DFT results

With PET-OMAD-S (machine-learned potential), we obtain for monoclinic ordered In0.5Al0.5S (Cm, no. 8) an average volume per atom of 23.5 Å^3/atom. With LAK, we obtain for MnMoO4 (P4/nbm) (remark: not the ground state) a maximum local spin moment of 4.540 μ_B. With HSE06+D3(BJ), we obtain for trigonal Ta2Sn3Te10 (P-3m1, no. 164) a computed E_gap of 0.00 eV. With PBEsol, we obtain for tetragonal MgMnAu4Zn2 (P4/mmm, no. 123) an average volume per atom of 15.8 Å^3/atom. Calculations on C3H5NO2 (P-1) with rVV10 yield an average volume per atom of 8.4 Å^3/atom. Calculations on monoclinic ordered ZnSn0.75Si0.25As2 (C2, no. 5) with PET-OMAD-S (machine-learned potential) (remark: without LO-TO splitting) yield a top zone-centre optical mode of 371 cm⁻¹. Calculations on monoclinic CsPH (C2/m, no. 12) with PBEsol yield an average volume per atom of 25.6 Å^3/atom. Calculations on Al4N3As (Cm) with HSE06 (remark: doubtful) yield a computed E_gap of 0.28 eV. With HSE06, we obtain for trigonal SrMg2Sb2O8 (P-3, no. 147) (remark: doubtful) a directionally averaged hole effective mass (harmonic mean) of 6.412 m₀. With rMS-RPBEl, we obtain for monoclinic PdPt2SbTe (P21/m, no. 11) (at the lattice parameters of PdPt2AsTe) (remark: doubtful: the cells may differ in a second way, such as a distortion that only some of them made, so their differences needn't come from the stated change) a DOS within ~0.2 eV of EF of 0.362 states/eV per atom. With SCAN+rVV10, we obtain for tetragonal ordered ZnSn0.5Si0.5P2 (I-4, no. 82) an effective mass of electrons of 0.40 m₀. With WC, we obtain for BaAg2 (P6/mmm) a heat of formation of -0.25 eV/atom. With MACE-MPA-0 (machine-learned potential), we obtain for rhombohedral Al6C3N2 (R-3m, no. 166) a heat of formation of -0.54 eV/atom. Calculations on tetragonal PbMg4Se2Te3 (I-4m2, no. 119) with r²SCAN yield a directionally averaged hole effective mass (harmonic mean) of 1.298 m₀. Calculations on cubic AlN (Fm-3m, no. 225) (-1% strain applied along the [110] axis) with rSCAN yield an average volume per atom of 8.2 Å^3/atom. In the lab, unstrained AlN (P63mc) shows a volume of 10.43 Å³/atom (diffraction). Calculations on orthorhombic CdSiO3 (Pmma, no. 51) with rev-vdW-DF2 yield an average volume per atom of 12.9 Å^3/atom. As measured, CdSiO3 (P21/c) has a volume of 12.62 Å³/atom (293 K, diffraction). With TM, we obtain for TaAu3 (P-6m2) an average volume per atom of 17.2 Å^3/atom. Calculations on orthorhombic ordered Mg0.75Zn0.25O (Pmmm, no. 47) ((100) in-plane biaxial strain of +1%) with rigid-ion Morse (force field) yield an average volume per atom of 9.5 Å^3/atom. Calculations on Fe3Pt (Pm-3n) (spins 120° order) with PBEsol yield a DOS within ~0.2 eV of EF of 1.230 states/eV per atom, a maximum local spin moment of 2.440 μ_B and a ΔE vs. the FM-start solution of 164.4 meV per Fe atom. In experiments on Fe3Pt (ordered fcc, Pm-3m), the ordered moment is 2.7 μB (for Fe). Calculations on tetragonal ordered Hg0.5Cd0.5Se0.5Te0.5 (P-4m2, no. 115) with r²SCAN yield an average volume per atom of 32.2 Å^3/atom. Calculations on rhombohedral SrBiFeTiO6 (R3, no. 146) with r²SCAN (remark: not the ground state) yield an elastic tensor component C44 of 46.63 GPa, a maximum local spin moment of 4.006 μ_B, a Poisson's ratio (Voigt–Reuss–Hill average) of 0.292, a speed of sound (longitudinal, polycrystalline) of 5.455 km/s, a polycrystalline shear wave velocity of 2.958 km/s and a ΘD (elastic) of 424.9 K. With PBEsol, we obtain for trigonal Ba2GaFe3O8 (P3, no. 143) (remark: not the ground state) a maximum local spin moment of 3.663 μ_B. Calculations on CaAsO3 (R-3) with r²SCAN yield a median optical transition energy of 6.756 eV. With PBEsol, we obtain for tetragonal MgSc2SnO (P4/mmm, no. 123) a heat of formation of -1.15 eV/atom.